{"compound": "bowieite (Rh2S3)", "method": "RPBE", "atomic volume [Å³ per atom]": 16.3, "measured": "volume = 15.54 Å³/atom (diffraction)"}
{"compound": "skutterudite CeOs4P12", "method": "optB86b-vdW", "atomic volume [Å³ per atom]": 15.7}
{"compound": "Na2ZnGe2S6", "space_group": "Cc, monoclinic", "method": "optB88-vdW", "atomic volume [Å³ per atom]": 23.3, "measured": "volume = 22.68 Å³/atom (293 K, diffraction)"}
{"compound": "Cs2ZnSn3Se8", "space_group": "P212121", "method": "DFT-PBE", "remark": "it relaxed far from the starting structure", "atomic volume [Å³ per atom]": 36.8, "measured": "volume = 32.44 Å³/atom (293 K, diffraction)"}
{"compound": "hexagonal InGaO3", "space_group": "P63/mmc, hexagonal", "method": "SCAN", "atomic volume [Å³ per atom]": 11.5, "measured": "volume = 11.42 Å³/atom (diffraction)"}
{"compound": "CsNO3", "space_group": "P31, trigonal", "method": "B3LYP", "atomic volume [Å³ per atom]": 19.2, "measured": "volume = 18.00 Å³/atom (diffraction)"}
{"compound": "chalcopyrite CuGaTe2", "space_group": "I-42d", "method": "RPBE", "atomic volume [Å³ per atom]": 29.4}
{"compound": "LaRh", "space_group": "Cmcm", "method": "optB88-vdW", "atomic volume [Å³ per atom]": 23.7}
{"compound": "half-Heusler TiCoSb", "method": "DFT (LDA)", "atomic volume [Å³ per atom]": 16.0}
{"compound": "fluorite-type LuH2", "space_group": "Fm-3m", "method": "AM05", "atomic volume [Å³ per atom]": 10.2, "measured": "volume = 10.62 Å³/atom (diffraction)"}
{"compound": "CsBi3Se5", "space_group": "Pnma, orthorhombic", "method": "r2SCAN+D3", "atomic volume [Å³ per atom]": 32.4, "measured": "volume = 32.86 Å³/atom (293 K, diffraction)"}
{"compound": "CsCl-type ScRh", "method": "RPBE", "atomic volume [Å³ per atom]": 17.3, "measured": "volume = 16.45 Å³/atom (diffraction)"}